DFT results

Crystal & Space group & Theory & Result & measured \\
\hline
disilver sulfide & #15 & r²SCAN+D4 & average volume per atom 19 A^3/atom & Ag2S (P21/c): volume = 17.97 Å³/atom (diffraction) \\
thallium(I) hexafluoroantimonate & #148 & PBE0 & net magnetic moment μ 0.0 μB/atom & - \\
ordered Ta$_{0.2}$Nb$_{0.8}$B & #63 & PBE & net magnetic moment μ 0.0 μB/atom & - \\
cobalt iron hafnium oxide CoFe$_{2}$HfO$_{6}$ & #146 & r²SCAN+U & highest magnetic moment on any atom 3.96 μ_B; magnetisation μ$_{0M}$ 0.75 T; energy by which FM order is favored over the best competing order -64 meV per magnetic atom & - \\
copper indium tin selenide CuInSnSe$_{4}$ & #82 & HSE06 & computed minimum direct band gap 1.27 eV & - \\
TlMn3AlO8 & R-3m & HSE06 & computed minimum direct band gap 3.16 eV & - \\
dipotassium ferrate & #12 & r2SCAN & computed band gap 1.8 eV & - \\
KMn$_{2}$SbO & #107 & r²SCAN+rVV10 & net magnetic moment μ 0.0 μB/atom & - \\
Mn2SnSeS3 & Amm2 & a study of an altermagnet's splitting in HSE06 (with r²SCAN's k-mesh correction) & mean AM spin splitting at the HSE06 level 0.092 eV & - \\
lithium lanthanum iodide Li$_{3}$LaI$_{6}$ & #5 & r²SCAN+rVV10 & density ρ 4.45 g cm⁻³; E$_{compound}$ − E$_{competing}$ phases 34 meV per atom; atomisation energy per atom 3.28 eV per atom & - \\
ZnPt(CN)$_{2}$ & #36 & r2SCAN & computed band gap 0.7 eV & - \\
europium aluminum silicide EuAlSi & #187 & r2SCAN & compression modulus 61 GPa & - \\